According to GGA-PBE, ordered TiTa0.5Nb0.5C2 (space group P4/mmm) has a volume per atom of 10.8 Å³/atom.
Experimentally, unstrained BaS (Fm-3m) has a volume of 32.58 Å³/atom (diffraction). At the GGA-PBEsol level, rock-salt BaS (space group Fm-3m) (-1.5% biaxial strain in the (111) plane) shows a volume per atom of 31.4 Å³/atom.
According to PET-OMAD-S+D3(BJ) (machine-learned potential), GaAlP2 (space group P3m1) (at 8 GPa) has a volume per atom of 18.3 Å³/atom.
According to r²SCAN, ZrSiC2 (space group R3m) has a volume per atom of 14.1 Å³/atom.